Task: estimate the PET-MAD-S 1.6 (machine-learned potential) result for trigonal AgSb2Sn2 [No. 164] (2 GPa).
Answer: volume 24.4 Å³/atom

Q: What does DFT-r2SCAN give for a sheet of vanadium(III) oxychloride (+2% equibiaxial in-plane strain)?
A: The magnetic moment is 0.67 μB/atom.

Q: What does DFT-PBEsol give for monoclinic N4Si2Ti [No. 6] (10 GPa)?
A: The electron effective mass is 1.23 m_e.

Task: estimate the PET-OMat-S (machine-learned potential) result for GaScO3 [R-3].
Answer: volume 11.0 Å³/atom

Q: What does DFT (LDA) give for inverse Heusler CoSiTi2 (-1% (001) biaxial strain)?
A: The largest spin moment on one atom is 1.217 μB, the energy relative to the unstrained cell is 1.991 meV/atom and the mean in-plane stress, positive in tension is -2.492 GPa.

Task: estimate the r²SCAN+rVV10 result for tetragonal HgPb2Sn2Te5 [No. 99] (1 GPa).
Answer: density of states within about 0.2 eV of the Fermi level 0.267 states/eV per atom

Q: What does CHGNet 0.3.0+D3(BJ) (machine-learned potential) give for tetragonal potassium niobate?
A: The volume is 13.3 Å³/atom.
In experiments on KNbO3 (P4mm), the volume is 12.98 Å³/atom (diffraction).

Q: What does rSCAN give for orthorhombic CaPbPd2Zr [No. 65] (2 GPa)?
A: The density of states within about 0.2 eV of the Fermi level is 0.476 states/eV per atom.

Task: estimate the MACE-MPA-0 (machine-learned potential) result for GaBAs2 [R3m].
Answer: lowest optical phonon at the zone centre (negative if imaginary) 85.31 cm⁻¹

Task: estimate the MACE-MPA-0 (machine-learned potential) result for rhombohedral C4GePb5 [No. 160].
Answer: bulk modulus 66 GPa

Task: estimate the DFT-PBE result for a sheet of ordered Hf0.5Zr0.5Se3 (remark: doubtful).
Answer: ionization potential 5.08 eV

Q: What does HSE06@PBE give for tetragonal AlAs3Ga2 [No. 119] (+3% (001) biaxial strain)?
A: The calculated band gap is 0.83 eV.

Q: What does DFT-PBE give for monoclinic AsBiPb2S6 [No. 12]?
A: The mean distance from the As site to its 6 nearest neighbours is 2.456 Å.

Task: estimate the DFT-PBE result for orthorhombic Ba3O9Ti2Zr [No. 25] (+1.2% (001) biaxial strain).
Answer: electron effective mass 0.78 m_e

Task: estimate the revPBE result for FeO [Fm-3m].
Answer: magnetic moment 2.00 μB/atom

Q: What does DFT-PBEsol give for Al3InP4 [P-43m] (+0.5% biaxial strain in the (001) plane)?
A: The density is 3.062 g/cm³, the mean distance to the nearest neighbour is 2.399 Å, the shortest distance from Al to its first shell of neighbours is 2.382 Å, the longest distance from Al to its first shell of neighbours is 2.382 Å and the strain normal to the (001) plane is -0.529 %.

Q: What does TPSS give for BiSbTe3 [R3m] (remark: doubtful: it includes the strain energy of another functional's geometry)?
A: The formation energy is -0.18 eV/atom.

Q: What does optB88-vdW give for orthorhombic O4TiW [No. 65] (2 GPa)?
A: The volume is 10.9 Å³/atom.

Task: estimate the DFT-PBEsol result for orthorhombic iron disulfide.
Answer: volume 13.0 Å³/atom
As measured, it has a volume of 13.61 Å³/atom (diffraction).

Q: What does DFT-HSE06 give for HfSSe [P3m1]?
A: The calculated band gap is 1.24 eV.

Q: What does DFT-PBE give for orthorhombic AgMgP [No. 62] (-1.5% (001) biaxial strain)?
A: The energy relative to the unstrained cell is 2.472 meV/atom and the mean in-plane stress, positive in tension is -1.510 GPa.

Task: estimate the DFT-PBEsol result for tetragonal barium titanate (+0.75% (001) biaxial strain).
Answer: energy relative to the unstrained cell 1.516 meV/atom and mean in-plane stress, positive in tension 2.506 GPa

Q: What does PET-OMAD-S (machine-learned potential) give for tetragonal CNNb2 [No. 123] (remark: without LO-TO splitting)?
A: The highest zone-center phonon is 555 cm-1.

Q: What does RPBE give for tetragonal ordered Co3Ge0.5Si0.5 [No. 123]?
A: The magnetic moment is 0.77 μB/atom.

Q: What does MACE-MPA-0 (machine-learned potential) give for trigonal GeMg4O8Sn [No. 156] (remark: without LO-TO splitting)?
A: The highest zone-center phonon is 709 cm-1.

Task: estimate the DFT-PBEsol result for MgIr2O4 [Fd-3m] (+3% biaxial strain in the (001) plane, other dimensions held).
Answer: energy relative to the unstrained cell 22.56 meV/atom and mean in-plane stress, positive in tension 10.14 GPa

Task: estimate the SevenNet-l3i5 (machine-learned potential) result for orthorhombic CoHf2Ni3Si4 [No. 21] (-1.5% (100) biaxial strain).
Answer: volume 13.4 Å³/atom

Task: estimate the DFT-PBEsol result for Hf2GeSiO8 [I-4m2].
Answer: density 7.300 g/cm³, mean distance to the nearest neighbour 1.759 Å, lattice constant a 6.610 Å and lattice constant c 6.098 Å

Task: estimate the vdW-DF-cx result for rhombohedral ordered InSe0.5S0.5 [No. 160].
Answer: volume 27.5 Å³/atom

Task: estimate the HSEsol result for orthorhombic BaO6SrTiZr [No. 25].
Answer: calculated band gap 3.88 eV

Task: estimate the PET-OMAD-S (machine-learned potential) result for Mo6SnAs [Pm-3].
Answer: formation energy -0.02 eV/atom

Q: What does DFT-PBEsol give for monoclinic AlGa5P6 [No. 8] (+4.5% (001) biaxial strain)?
A: The lattice constant a is 14.92 Å, the lattice constant b is 4.012 Å, the lattice constant c is 8.890 Å, the density is 3.654 g/cm³, the mean distance to the nearest neighbour is 2.375 Å and the shortest distance from Ga to its first shell of neighbours is 2.353 Å.